Simulation summary

Calculations on GaLu3O6 [R3] with r2SCAN (remark: doubtful) yield a hole eff. mass (directional harmonic avg.) of 1.292 mₑ.
With PET-MAD-S 1.6 (machine-learned potential), we obtain for B8N7P [Pm] (-0.8% uniaxial strain along [010]) a cell volume per atom of 6.5 Å³/atom.
With r2SCAN+rVV10, we obtain for BaK2S2 [P-3m1] (+1% uniaxial strain along [11-20], other dimensions held) a CBM effective mass of 0.36 mₑ.
With PBEsol, we obtain for MoO9W2 [Cmmm] (+0.75% shear strain between [001] and [010]) a mean NN distance of 1.901 Å, a shortest O–neighbor distance in the first coordination shell of 1.897 Å and a longest O bond length in the first coordination shell of 1.908 Å.
Calculations on AsIMo [P-6m2] with r2SCAN (remark: doubtful: it includes the strain energy of another functional's geometry) yield a formation energy from the elements of 0.21 eV/atom.
Calculations on Ag2BaGeS4 [I-42m] (+1% biaxial strain in the (001) plane) with PBEsol yield a strain along the (001) plane normal of -1.499 %.
Calculations on AlGaInN3 [Cc] with PBEsol yield a hole eff. mass (directional harmonic avg.) of 0.430 mₑ.
Calculations on HfO8Si2Sn [Pm] with PBEsol yield a CBM effective mass of 0.47 mₑ.
Calculations on CdZn3O4 [Pm] (-1.5% biaxial strain in the (001) plane) with HSE06 yield a calculated minimum direct energy gap of 1.867 eV. Measurements on CdZn3O4 (alloy, P63mc) find a band gap of 2.46 eV (film, near-band-edge luminescence).
Calculations on AsGaInSb [Pmm2] (+1.2% biaxial strain in the (100) plane) with PET-MAD-S 1.6 (machine-learned potential) yield a cell volume per atom of 29.1 Å³/atom.
With GFN1-xTB (tight binding), we obtain for As5Ga6Sb [Cm] a cell volume per atom of 24.9 Å³/atom.
Calculations on Mg2GeSiO6 [R3] (-2.4% biaxial strain in the (0001) plane) with PBEsol yield a cell volume per atom of 9.0 Å³/atom.
Calculations on beta-InSe [P63/mmc] with PBEsol+D3 yield a cell volume per atom of 29.0 Å³/atom.
Calculations on LiPdCd2 [Fm-3m] (at 5 GPa) with rev-vdW-DF2 yield a mean density of states in a window of roughly ±0.2 eV centred on E_F of 0.317 states/eV per atom, an average v_F of 10.90 10⁵ m/s, a polycrystalline shear modulus in the Voigt-Reuss-Hill approximation of 26.69 GPa, a VRH Young's modulus of 73.74 GPa, an elastic stiffness c11 of 112.6 GPa and an elastic stiffness c12 of 99.15 GPa.
With HSE06@PBE, we obtain for BaPbZr2O6 [P4/mmm] (+1% biaxial strain in the (001) plane, other dimensions held) a calculated band gap of 4.60 eV.
With MACE-MPA-0 (machine-learned potential), we obtain for Al3As2In3N4 [P3m1] (+1.5% biaxial strain in the (0001) plane, other dimensions held) an E(ε) − E(0) of 5.061 meV per atom and a ⟨σ_∥⟩ (tension positive) of 3.024 GPa.